Calculated properties

| formula | symmetry | case | method | remark | shear sound speed (polycrystalline) [km s⁻¹] | θD from the mean sound velocity [K] | lab value |
|---|---|---|---|---|---|---|---|
| Hf2SiGeO8 | P2/m | - | PBEsol | - | 4.019 | 608.5 | - |
| SnSi5C6 | P31m | - | PBEsol | - | 6.271 | 921.8 | - |
| In3Al3PAs5 | P3m1 | - | LDA | - | 2.697 | 308.5 | - |
| NaCl-type HgTe | - | - | PBEsol | - | 1.412 | 157.4 | HgTe (zinc blende, F-43m): Debye temperature 142 K (from elastic constants) |
| anatase IrO2 | I41/amd | - | optB88-vdW | - | 2.686 | 389.4 | - |
| HfGeO4 | Cmmm | - | r2SCAN+D3(BJ) | - | 3.938 | 589.5 | - |
| CdMg3SeTe3 | Pmm2 | - | PBEsol | - | 1.732 | 183.2 | - |
| HfTa | Cmmm | - | PBEsol | - | 1.554 | 195.1 | HfTa (alloy, Im-3m): Debye temperature 151.6 K (calorimetric, low-temperature specific heat) |
| Ge3Sn3N8 | R-3m | - | PBEsol | - | 4.297 | 626.7 | - |
| yttrium scandium nitride (YSc2N3) | P21/m | - | SevenNet-l3i5 (machine-learned potential) | - | 5.004 | 707.5 | - |
| magnesium chromium oxide (MgCr2O4) | I41/amd | - | r2SCAN | - | 4.134 | 633.2 | - |
| W3Ni intermetallic | Pm-3m | - | PBEsol | doubtful | 2.267 | 312.3 | - |
| gallium arsenide (GaAs) | - | - | PET-OMat-S (machine-learned potential) | - | 2.758 | 316.2 | transverse speed of sound 3.35 km/s (300 K), Debye temperature 344 K (0 K) |
| In3PAs2 | Imm2 | - | r2SCAN+D3(BJ) | - | 2.403 | 265.5 | - |
| rock-salt InN | Fm-3m | - | PBE | - | 3.409 | 479.9 | InN (wurtzite, P63mc): Debye temperature 660 K (calorimetric, calorimetry) |
| scandium tantalum niobium oxide (Sc2TaNbO8) | C2 | - | MACE-MPA-0 (machine-learned potential) | - | 3.385 | 491.0 | - |
| BiSbAs2O8 | Pm | - | rVV10 | - | 2.178 | 291.9 | - |
| Sb | Im-3m | - | LDA | - | 1.730 | 195.5 | Sb (rhombohedral): Debye temperature 210 K (calorimetric, from specific heat between θ/2 and θ); Sb (α-As type, R-3m): transverse speed of sound 1800 m/s, or 1.8 km/s |
| ScAl3O6 | R-3 | - | SevenNet-0 (machine-learned potential) | - | 5.231 | 819.6 | - |
| hafnium zirconium nitride (HfZrN2) | P3m1 | - | PET-OMat-S (machine-learned potential) | - | 3.581 | 519.6 | - |
| lead cadmium sulfide (PbCd2S3) | Cc | Cc order | PBE | - | 1.198 | 131.2 | - |
| TaSiC2 | P3m1 | P3m1 order with 38% unlike pairs | PET-OMat-S (machine-learned potential) | - | 3.255 | 468.6 | - |
| Zn2SeTe | Pmn21 | - | PBEsol+D3 | - | 1.902 | 217.4 | - |
| MgHfTiO5 | Amm2 | - | PBEsol | - | 3.476 | 502.3 | - |